Bi7Ta3O18 (C2/m): theory against experiment

Volume: calculated: r2SCAN 14.59 Å³/atom | experiment: 14.47 Å³/atom (293 K, diffraction)